Simulation summary

Q: What does PET-MAD-S 1.6 (machine-learned potential) give for tetragonal BAlP2 (P-4m2, tetragonal)?
A: The volume per atom is 15.8 Å³ per atom.

Q: What does rSCAN give for cubic aluminium antimonide?
A: The volume per atom is 29.3 Å³ per atom.
Experiment gives it a volume of 28.86 Å³/atom (diffraction).